## Eu6Pb2NF (Fm-3m)
r2SCAN results
max. atomic moment: 6.68 μB
magnetic polarization J: 1.86 T
absolute spin polarisation at the Fermi level: 95 %
FM stabilisation energy against the most favourable competing order: 11 meV per magnetic atom

## HgCr2O4 (Fd-3m)
r²SCAN+rVV10 results
remark: the magnetic order is undecided
max. atomic moment: 2.46 μB
magnetic polarization J: 0.86 T
FM stabilisation energy against the most favourable competing order: 0.0 meV per magnetic atom
experiment: ordered moment = 1.74 μB (for Cr, assuming a single magnetic phase, at a low temperature, by neutron diffraction, on a polycrystal)